Computed values

Compound & Symmetry & Case & measured & Functional & Result \\
\hline
RuTe7S4O28 & No. 1 & - & - & r2SCAN+rVV10 & formation energy from the elements -1.24 eV per atom \\
In3Pd & No. 63 & - & - & revTPSS & average volume per atom 20.9 Å³ per atom \\
HgBeTe2 & I-42d & interstitial H & - & the study of a defect (r2SCAN+rVV10, against HSE06's band edges) & E_f(defect) at EF = (EV + EC)/2 for the most favorable chemical potentials 1.44 eV \\
half-Heusler FeTaSb & - & - & - & r2SCAN+rVV10 & density ρ 11.61 g/cm^3; decomposition energy ΔEd (compound minus competing phases) -58 meV/atom; atomization energy per atom 5.56 eV per atom \\
BiCsTe2 & No. 166 & - & - & DFT-HSE06 & calculated smallest direct band-gap energy Eg,dir 1.85 eV; calculated energy gap including spin-orbit interaction 0.79 eV \\
bcc Mo & - & isolated Pu solute atom & - & DFT-r2SCAN & Mo-site substitutional solution enthalpy of Pu 1.29 eV; enthalpy of solution of Pu substituting for Mo at the solubility limit 1.29 eV; misfit volume of substitutional plutonium on the molybdenum sublattice 4.5 Å^3; solute–vacancy binding energy of Pu substituting for Mo 0.67 eV \\
SnAg2Ca6Te3(10-1) surface & No. 12 & - & - & r2SCAN+rVV10 & surface energy per unit area 0.49 J m⁻² \\
Li2ScSiN3 & C2/m & - & - & DFT-r2SCAN & formation energy from the elements -1.23 eV per atom \\
Tc2V2Ti(215) surface & No. 139 & - & - & DFT-r2SCAN & surface energy per unit area 3.18 J m⁻² \\
Ga11ZnHf4(112) surface & No. 99 & - & - & DFT-r2SCAN & surface energy per unit area 1.36 J m⁻² \\
Mn9Cu2Al5 & R-3m & - & - & DFT-r2SCAN & modulus of rigidity (G) 48 GPa; Young modulus 121 GPa \\
Mg4Ta2O9 & P1 & - & Mg4Ta2O9 (P-3c1): volume 10.82 Å³/atom (diffraction) & DFT-r2SCAN & average volume per atom 11.2 Å³ per atom \\